Calculations on Ga2AlInP2Sb2 in P1 with DFT (r2SCAN) yield a volume of 25.6 Å³ per atom.
With DFT (r2SCAN), we obtain for an In atom occupying a Pd lattice site (13-fold site) in Sn2CuPd6 in P42/mnm (1 in every 24 substituted) a density of states within about 0.4 eV of the Fermi level of 0.391 states/eV per atom.
With HSEsol, we obtain for a sheet of Mo2Se3Te in Pm (1-layer slab) a calculated band gap of 0.27 eV. In experiments on Mo2Se3Te (alloy, P63/mmc), the optical gap is 1.42 eV (1 layer, photoluminescence peak).
With hybrid DFT (HSE06), we obtain for a neutral N vacancy (site 2 of 3) in ZrTi7N8 in Cmmm (32-atom cell, from the pure elements) (remark: doubtful: it includes the strain energy of another functional's geometry) a formation energy of 2.71 eV.
Calculations on AlGa5P2As4 in Cm with PET-OMat-S (machine-learned potential) yield a transverse speed of sound in a polycrystal of 3.055 km/s and an elastic Debye temperature of 355.8 K.
Calculations on Cr2V3 in I4/mmm with DFT (r2SCAN) yield a volume of 12.4 Å³ per atom.
Calculations on an Au atom occupying a Zn lattice site (site 1 of 2) in Zn2MgTe3 in P21 (1 in every 8 substituted) with hybrid DFT (HSE06) yield a calculated widest gap near the Fermi level of 1.887 eV and a calculated gap between filled and empty levels of 0.000 eV.
Calculations on Sn12Au11PtSb12 in R3 with r2SCAN+rVV10 yield a density of states within about 0.4 eV of the Fermi level of 0.446 states/eV per atom.
With r2SCAN+D3(BJ)+SOC, we obtain for In5YLa4(110) in P4/mmm (d_slab = 10.8 Å) a density of states within about 0.2 eV of the Fermi level of 0.727 states/eV per atom.
Calculations on an In atom occupying a Si lattice site (next to 3 Co and 1 Ni) in NiCoTaSi3 in R3m (1 in every 12 substituted) with DFT (r2SCAN) yield a density of states within about 0.4 eV of the Fermi level of 0.200 states/eV per atom.
With DFT-PBEsol, we obtain for a S atom occupying a Te lattice site (site 2 of 2) in Nb2Te in C2/m (1 in every 12 substituted) a substitution energy of -1.15 eV.
Calculations on P substituting for S (next to 2 Mo and 1 Zr) in Zr2WMoS8 in Pmm2 (1 in 16) with HISS yield a density of states within about 0.4 eV of the Fermi level of 0.255 states/eV per atom.